Calculated properties

r2SCAN+rVV10 gives the point defect Al_La[0] in La3VAlS7 in P6_3, no. 173 (supercell of 24 atoms) (remark: not the ground state) a net spin moment of the cell of 6 μB and a largest spin moment on one atom of 2.425 μB.
HSE06 predicts that Sc5GaN6(010) surface in C2/m, no. 12 (t_film = 9.4 Å) has a computed band gap of 2.06 eV.
r2SCAN+SOC predicts that Sc4AsTe3 in I4/mmm, no. 139 has a computed band gap of 0.00 eV.
LDA gives MgY2Ga2(100) surface in P4/mbm, no. 127 (t_film = 11.0 Å) (remark: doubtful: it includes the strain energy of another functional's geometry) a surface energy of 1.50 J/m².
r²SCAN gives Ge substituting for P (next to 4 In) in InGaPAs in P-4m2 (1 in 8) a substitution energy of 1.48 eV.
Measurements on undoped AlF3 (R-3c) find a band gap of 11.0 eV (approximate value). LDA predicts that the point defect Cl_F in α-aluminum fluoride in R-3c, no. 167 (site fraction 1/24) has a computed widest gap near the Fermi level of 5.814 eV and a computed gap between filled and empty levels of 5.814 eV.
r²SCAN gives V2Rh9Al in P4/mmm, no. 123 a lattice constant a of 3.782 Å and a lattice constant c of 11.34 Å.
r²SCAN gives the point defect V_Al[0] (site 1 of 3) in Ga4Al3P4As3 in R3m, no. 160 (42-atom supercell, referenced to the pure elements) a formation energy of 5.54 eV.
Experiment gives bulk BaZrN2 (P4/nmm) a smallest direct gap of 1.99 eV (298 K, diffuse reflectance). HSE06 gives BaZrN2(100) surface in P4/nmm, no. 129 (t_film = 4.1 Å) a computed smallest direct gap of 2.455 eV.
MEAM (force field) predicts that Ag3Cu2(110) surface in I4/mmm, no. 139 (t_film = 7.9 Å) has a surface energy of 1.04 J/m².
PBEsol predicts that Ti4Nb3MoFe4 in P2/m, no. 10 has a computed band gap of 0.00 eV.
rVV10 predicts that a sheet of Zr2Se3Te in C2/m (2 layers) has a cleavage energy of 0.41 J/m².